DFT results

When hafnia (Fm-3m) (on the lattice of CeO2) is calculated with PET-OMat-S (machine-learned potential), the shear modulus (Hill average) is 42.21 GPa, the Young's modulus (Hill average) is 109.5 GPa, the elastic constant C11 is 327.6 GPa, the elastic constant C12 is -28.78 GPa, the elastic constant C44 is 5.89 GPa and the Poisson's ratio (Hill average) is 0.297. Experiment gives unstrained HfO2 (P21/c) a shear modulus of 109.2 GPa (powder, sonic resonance at room temperature). Experiment gives unstrained HfO2 (monoclinic, P21/c) a Young's modulus of 240 GPa (298 K). Experiment gives unstrained HfO2 (phase not stated) a Poisson's ratio of 0.2.

When AlAsInSb (P3m1) is calculated with PBE (remark: doubtful), the shear modulus (Hill average) is 24.25 GPa, the Young's modulus (Hill average) is 62.38 GPa, the elastic constant C11 is 83.02 GPa, the elastic constant C12 is 37.75 GPa, the elastic constant C13 is 23.64 GPa and the elastic constant C33 is 102.1 GPa.

We ran MACE-MPA-0 (machine-learned potential) on KYNb2O6 (P4/mmm) and found that its shear modulus (Hill average) is 63.84 GPa, its Young's modulus (Hill average) is 171.0 GPa, its elastic constant C11 is 316.0 GPa, its elastic constant C12 is 100.0 GPa, its elastic constant C13 is 101.8 GPa and its elastic constant C33 is 357.1 GPa.

We ran MACE-MPA-0 (machine-learned potential) on AuFeO2 (gold iron oxide) (C2/m) (remark: doubtful) and found that its shear modulus (Hill average) is 51.59 GPa, its Young's modulus (Hill average) is 137.0 GPa, its highest zone-centre vibration of the computed cell is 526.0 cm⁻¹, its Poisson's ratio (Hill average) is 0.328, its longitudinal speed of sound in a polycrystal is 4.703 km/s and its transverse speed of sound in a polycrystal is 2.379 km/s.

When gallium(III) arsenide (P63mc) (on the lattice of InAs) is calculated with SevenNet-l3i5+D3(BJ) (machine-learned potential), the shear modulus (Hill average) is 25.22 GPa, the Young's modulus (Hill average) is 52.64 GPa, the elastic constant C11 is 53.28 GPa, the elastic constant C12 is 2.05 GPa, the elastic constant C13 is 1.81 GPa and the elastic constant C33 is 55.20 GPa. In the lab, unstrained GaAs (phase not stated) shows a shear modulus of 46.6 GPa (isotropic average). In the lab, unstrained GaAs (zincblende, F-43m) shows a Young's modulus of 120 GPa.

When TaP (I41md) is calculated with r2SCAN, the shear modulus (Hill average) is 123.4 GPa, the Young's modulus (Hill average) is 310.6 GPa, the energy relative to the WC type structure is -1.62 meV/atom, the Poisson's ratio (Hill average) is 0.259, the longitudinal speed of sound in a polycrystal is 5.826 km/s and the transverse speed of sound in a polycrystal is 3.324 km/s.

When Al2CS (P3m1) (on the lattice of Ga2CS) is calculated with PET-OMat-S (machine-learned potential), the shear modulus (Hill average) is 51.04 GPa, the Young's modulus (Hill average) is 118.6 GPa, the elastic constant C11 is 198.1 GPa, the elastic constant C12 is 45.95 GPa, the elastic constant C13 is 13.92 GPa and the elastic constant C33 is 65.88 GPa.

When SnTiO3 (tin titanium oxide) (Imma) is calculated with MACE-MPA-0 (machine-learned potential), the shear modulus (Hill average) is 69.29 GPa, the Young's modulus (Hill average) is 181.4 GPa, the Poisson's ratio (Hill average) is 0.309, the longitudinal speed of sound in a polycrystal is 6.606 km/s, the transverse speed of sound in a polycrystal is 3.471 km/s and the elastic Debye temperature is 499.4 K.

When Ge3Si2Sn (Cm) (Cm order with 44% unlike pairs) is calculated with PET-MAD-S 1.6 (machine-learned potential), the shear modulus (Hill average) is 37.51 GPa and the Young's modulus (Hill average) is 94.72 GPa.

We ran PBE+D3(BJ) on NaCl-type lithium iodide and found that its shear modulus (Hill average) is 17.06 GPa, its Young's modulus (Hill average) is 41.70 GPa, its elastic constant C11 is 47.81 GPa, its elastic constant C12 is 13.66 GPa and its elastic constant C44 is 17.04 GPa. Experimentally, it has a shear modulus of 10.89 GPa (NaCl structure, polycrystal, 298 K, Voigt-Reuss-Hill average of single-crystal constants, from single-crystal elastic constants), a Young's modulus of 27.45 GPa (NaCl structure, polycrystal, 298 K, Voigt-Reuss-Hill average of single-crystal constants, from single-crystal elastic constants), a C11 of 28.5 GPa (300 K), a C12 of 14 GPa (300 K) and a C44 of 13.5 GPa (300 K).

We ran PBE on wurtzite beryllium telluride (P63mc) (remark: doubtful) and found that its shear modulus (Hill average) is 39.25 GPa, its Young's modulus (Hill average) is 106.1 GPa, its elastic constant C11 is 172.9 GPa, its elastic constant C12 is 99.05 GPa, its elastic constant C13 is 79.66 GPa and its elastic constant C33 is 210.2 GPa.

We ran PET-MAD-S 1.6 (machine-learned potential) on bismuth oxyselenide (I4/mmm) and found that its shear modulus (Hill average) is 29.01 GPa, its Young's modulus (Hill average) is 77.86 GPa, its elastic constant C11 is 160.9 GPa, its elastic constant C12 is 70.57 GPa, its elastic constant C13 is 43.44 GPa and its elastic constant C33 is 118.5 GPa. When Bi2O2Se (I4/mmm) is measured, the Young's modulus is 59.9 GPa.

When the Fe-Pt-Ni compound Fe3PtNi3 (R3m) is calculated with EAM (force field), the shear modulus (Hill average) is 48.31 GPa, the Young's modulus (Hill average) is 130.8 GPa, the elastic constant C11 is 249.4 GPa, the elastic constant C12 is 116.0 GPa, the elastic constant C13 is 85.71 GPa and the elastic constant C33 is 270.2 GPa.

When fcc titanium is calculated with EAM (force field), the shear modulus (Hill average) is 34.02 GPa, the Young's modulus (Hill average) is 91.52 GPa, the elastic constant C11 is 119.9 GPa, the elastic constant C12 is 87.78 GPa, the elastic constant C44 is 56.02 GPa and the highest zone-centre vibration of the computed cell is 283.6 cm⁻¹. In the lab, Ti (P63/mmc) shows a Young's modulus of 110 GPa (approximate). In the lab, Ti (α, P63/mmc) shows a shear modulus of 45.6 GPa.

We ran EAM (force field) on Co2Al (P-3m1) and found that its shear modulus (Hill average) is 51.54 GPa, its Young's modulus (Hill average) is 139.9 GPa, its elastic constant C11 is 268.1 GPa, its elastic constant C12 is 127.7 GPa, its elastic constant C13 is 101.0 GPa and its elastic constant C33 is 275.4 GPa.

When the V-Mn-Co compound VMn5Co4 (P4/mmm) is calculated with PET-OMat-S (machine-learned potential), the shear modulus (Hill average) is 83.26 GPa, the Young's modulus (Hill average) is 215.0 GPa, the elastic constant C11 is 254.5 GPa, the elastic constant C12 is 125.3 GPa, the elastic constant C13 is 128.7 GPa and the elastic constant C33 is 268.0 GPa.

We ran rigid-ion Morse (force field) on SnSiO4 (Fmmm) and found that its shear modulus (Hill average) is 15.94 GPa, its Young's modulus (Hill average) is 45.11 GPa, its Poisson's ratio (Hill average) is 0.415, its longitudinal speed of sound in a polycrystal is 6.625 km/s, its transverse speed of sound in a polycrystal is 2.523 km/s and its elastic Debye temperature is 298.3 K.

We ran PET-MAD-S 1.6 (machine-learned potential) on CuGaTe2 (P4/mmm) and found that its shear modulus (Hill average) is 28.07 GPa, its Young's modulus (Hill average) is 73.00 GPa, its energy relative to the I-42d structure is 283.7 meV/atom, its Poisson's ratio (Hill average) is 0.300, its longitudinal speed of sound in a polycrystal is 3.726 km/s and its transverse speed of sound in a polycrystal is 1.991 km/s. In the lab, CuGaTe2 (I-42d) shows a longitudinal speed of sound of 3.98 km/s (roughly, by ultrasonic pulses) and a transverse speed of sound of 2.115 km/s (polycrystal, ultrasonic pulse-echo). In the lab, CuGaTe2 (chalcopyrite, I-42d) shows a Young's modulus of 60.4 GPa (ultrasound).

When mercuric sulfide (P63mc) (started as P63mc (form 1)) is calculated with r2SCAN, the shear modulus (Hill average) is 14.51 GPa, the Young's modulus (Hill average) is 40.17 GPa, the elastic constant C11 is 78.46 GPa, the elastic constant C12 is 51.35 GPa, the elastic constant C13 is 42.60 GPa and the elastic constant C33 is 88.81 GPa.

We ran MACE-MPA-0 (machine-learned potential) on Cr2AlVSe6 (R3) and found that its shear modulus (Hill average) is 36.41 GPa, its Young's modulus (Hill average) is 88.68 GPa, its elastic constant C11 is 112.8 GPa, its elastic constant C12 is 33.71 GPa, its elastic constant C13 is 25.93 GPa and its elastic constant C33 is 81.67 GPa.

We ran PET-OMAD-S (machine-learned potential) on the Ru-Cu compound Ru3Cu (Pmm2) and found that its shear modulus (Hill average) is 118.8 GPa, its Young's modulus (Hill average) is 311.8 GPa, its Poisson's ratio (Hill average) is 0.312, its longitudinal speed of sound in a polycrystal is 6.085 km/s, its transverse speed of sound in a polycrystal is 3.178 km/s and its elastic Debye temperature is 450.8 K.

When the Ga-Al-Bi compound GaAlBi2 (P-4m2) is calculated with LDA (remark: doubtful), the shear modulus (Hill average) is 19.93 GPa, the Young's modulus (Hill average) is 52.19 GPa, the elastic constant C11 is 76.61 GPa, the elastic constant C12 is 23.69 GPa, the elastic constant C13 is 36.34 GPa and the elastic constant C33 is 64.54 GPa.

We ran PET-OMat-S (machine-learned potential) on ZnNi3O4 (zinc nickel oxide) (R-3m) and found that its shear modulus (Hill average) is 79.88 GPa, its Young's modulus (Hill average) is 210.4 GPa, its Poisson's ratio (Hill average) is 0.317, its longitudinal speed of sound in a polycrystal is 6.736 km/s, its transverse speed of sound in a polycrystal is 3.487 km/s and its elastic Debye temperature is 545.8 K.

When HfZrW2Mo2 (Imm2) is calculated with PET-MAD-S 1.6 (machine-learned potential), the shear modulus (Hill average) is 81.96 GPa and the Young's modulus (Hill average) is 212.3 GPa.

When HfPtSi2 (hafnium platinum silicide) (Pmn21) is calculated with PET-MAD-S 1.6 (machine-learned potential), the shear modulus (Hill average) is 59.73 GPa and the Young's modulus (Hill average) is 159.4 GPa.

We ran SevenNet-0 (machine-learned potential) on Zn4CdS5 (zinc cadmium sulfide) (I-4m2) and found that its shear modulus (Hill average) is 27.07 GPa, its Young's modulus (Hill average) is 71.62 GPa, its elastic constant C11 is 110.8 GPa, its elastic constant C12 is 35.19 GPa, its elastic constant C13 is 55.97 GPa and its elastic constant C33 is 91.62 GPa.

We ran SevenNet-l3i5 (machine-learned potential) on CoCuGaSb (cobalt copper gallium antimonide) (Pmc21) and found that its shear modulus (Hill average) is 18.37 GPa and its Young's modulus (Hill average) is 51.75 GPa.

When the Nb-Ru-Cu compound Nb2RuCu (P4/mmm) is calculated with PET-OMat-S (machine-learned potential), the shear modulus (Hill average) is 56.02 GPa, the Young's modulus (Hill average) is 153.0 GPa, the elastic constant C11 is 255.1 GPa, the elastic constant C12 is 146.7 GPa, the elastic constant C13 is 173.9 GPa and the elastic constant C33 is 208.5 GPa.

We ran PET-MAD-S 1.6+D3(BJ) (machine-learned potential) on Li2InBiS4 (C2/m) and found that its shear modulus (Hill average) is 32.31 GPa, its Young's modulus (Hill average) is 79.75 GPa, its Poisson's ratio (Hill average) is 0.234, its longitudinal speed of sound in a polycrystal is 4.345 km/s, its transverse speed of sound in a polycrystal is 2.560 km/s and its elastic Debye temperature is 313.2 K.

When CuAu-ordered Ga2PAs (P-4m2) is calculated with GFN1-xTB (tight binding), the shear modulus (Hill average) is 33.88 GPa, the Young's modulus (Hill average) is 86.18 GPa, the elastic constant C11 is 114.3 GPa, the elastic constant C12 is 28.44 GPa, the elastic constant C13 is 46.59 GPa and the elastic constant C33 is 95.18 GPa.

When Fe4CoNi (Pm) is calculated with PET-OMat-S (machine-learned potential), the shear modulus (Hill average) is 73.99 GPa and the Young's modulus (Hill average) is 194.0 GPa.

We ran MACE-MPA-0 (machine-learned potential) on Cu3Au5 (I4/mmm) and found that its shear modulus (Hill average) is 32.18 GPa, its Young's modulus (Hill average) is 89.36 GPa, its elastic constant C11 is 171.8 GPa, its elastic constant C12 is 104.7 GPa, its elastic constant C13 is 124.1 GPa and its elastic constant C33 is 153.6 GPa.